{"compound": "trigonal LuF₃ (lutetium fluoride)", "space_group": "P-3m1, no. 164", "system": "uniaxial [0001] strain of -3.6%", "method": "PBE", "remark": "doubtful", "average volume per atom [Å³/atom]": 13.4}
{"compound": "rhombohedral InGaZnO₄ (IGZO)", "space_group": "R3m, no. 160", "method": "PET-OMat-S (machine-learned potential)", "average volume per atom [Å³/atom]": 12.2}
{"compound": "rhombohedral BaTiO3", "space_group": "R3m", "system": "+2.4% biaxial strain in the (0001) plane", "method": "PET-OMat-S+D3(BJ) (machine-learned potential)", "average volume per atom [Å³/atom]": 13.7, "lab value": "unstrained BaTiO3 (R3m): volume = 12.84 Å³/atom (diffraction)"}
{"compound": "MgHfTi2", "space_group": "Pmm2", "system": "at 8 GPa", "method": "PBE", "DOS within ~0.2 eV of E_F [states/eV per atom]": 1.221}
{"compound": "cubic CuAu₃", "space_group": "Pm-3m, no. 221", "method": "EAM (force field)", "polycrystalline longitudinal sound velocity [km/s]": 3.466, "transverse sound velocity v_t of the polycrystalline aggregate [km/s]": 1.478, "θ_D from the mean sound velocity [K]": 198.6}
{"compound": "orthorhombic ordered Sn₀.₂₅Ge₀.₂₅Si₀.₅O₂", "space_group": "Immm, no. 71", "system": "uniaxial [100] strain of -2%", "method": "rigid-ion Morse (force field)", "average volume per atom [Å³/atom]": 9.4}
{"compound": "hexagonal Mn₂SbPb", "space_group": "P-6m2, no. 187", "method": "PET-OMat-S (machine-learned potential)", "E_form [eV atom⁻¹]": 0.17}
{"compound": "monoclinic ZrMoO₅", "space_group": "Pm, no. 6", "system": "(010)-plane biaxial strain: -2%", "method": "PBE0@PBE", "calculated band gap [eV]": 2.74}
{"compound": "tetragonal TaAl", "space_group": "P4/mmm, no. 123", "system": "uniaxial [001] strain of -1%", "method": "PET-OMat-S (machine-learned potential)", "average volume per atom [Å³/atom]": 16.8}
{"compound": "Mo2SSe3", "space_group": "P-3m1", "system": "P-3m1 order with 5% unlike pairs", "method": "PBE+D3(BJ)", "average volume per atom [Å³/atom]": 19.1}
{"compound": "CoAuIn2", "space_group": "Cmmm", "method": "PBE", "remark": "doubtful", "largest local magnetic moment (spin contribution) [Bohr magnetons]": 1.165}
{"compound": "trigonal PdTe₂ (palladium ditelluride)", "space_group": "P-3m1, no. 164", "system": "-3% biaxial strain in (0001), no Poisson relaxation", "method": "PET-OMAD-S (machine-learned potential)", "lowest Γ-point phonon frequency excluding acoustic modes (imaginary reported as negative) [cm-1]": 86.05}
{"compound": "trigonal In₃Ga₂AlN₆", "space_group": "P3m1, no. 156", "method": "GFN1-xTB (tight binding)", "Hill shear modulus [GPa]": 36.62, "Young's modulus E in the Hill approximation [GPa]": 96.24, "stiffness matrix element C11 [GPa]": 136.0, "stiffness matrix element C12 [GPa]": 59.92, "stiffness matrix element C13 [GPa]": 55.38, "stiffness matrix element C33 [GPa]": 164.5}
{"compound": "Hf3TiAl2C2", "space_group": "P-3m1", "system": "P-3m1 order with 17% unlike pairs", "method": "PBEsol", "DOS within ~0.4 eV of E_F [states/eV per atom]": 0.347, "configurational energy (P3m1 ordering taken as zero) [meV/atom]": 0.053}
{"compound": "InAlSb2", "space_group": "I-42d", "system": "+2% biaxial strain in the (001) plane", "method": "PET-MAD-S 1.6+D3(BJ) (machine-learned potential)", "remark": "without LO-TO splitting", "highest-frequency Γ mode without LO–TO splitting [cm-1]": 305}
{"compound": "monoclinic HfPtS₄", "space_group": "P2/m, no. 10", "system": "+2.4% biaxial strain in (100), no Poisson relaxation", "method": "GW (G0W0 from LDA)", "remark": "doubtful: the step to a band edge, which was taken from another method's bands, may not hold here", "calculated band gap [eV]": 1.36}
{"compound": "zinc-blende ZnTe", "system": "(001)-plane biaxial strain: +0.75%", "method": "PBE", "average volume per atom [Å³/atom]": 29.7, "lab value": "unstrained ZnTe (F-43m): volume = 28.22 Å³/atom (diffraction)"}
{"compound": "RuFeCl6", "system": "sheet", "method": "PBEsol", "magnetization M [μ_B/atom]": 0.49}
{"compound": "ZrNBr (zirconium nitride bromide)", "system": "2D slab", "method": "PBEsol", "CBM depth below vacuum [eV]": 4.63}
{"compound": "orthorhombic Ti₃WGe₈", "space_group": "Amm2, no. 38", "method": "PBEsol", "E_form [eV atom⁻¹]": -0.19}
{"compound": "rhombohedral Be₂Zn₃S₃Se₂", "space_group": "R3m, no. 160", "system": "-2.25% biaxial strain in (0001), no Poisson relaxation", "method": "PBEsol", "calculated direct band gap [eV]": 1.971}
{"compound": "orthorhombic In₃PAs₂", "space_group": "Imm2, no. 44", "method": "LDA", "average volume per atom [Å³/atom]": 26.6}
{"compound": "monoclinic HfTaNb₂N₄", "space_group": "P2/m, no. 10", "system": "P = 7.5 GPa", "method": "PBE", "DOS within ~0.2 eV of E_F [states/eV per atom]": 0.393}
{"compound": "cubic LiMn₄Co₃O₁₂", "space_group": "Im-3, no. 204", "method": "PBE+U", "average volume per atom [Å³/atom]": 9.9}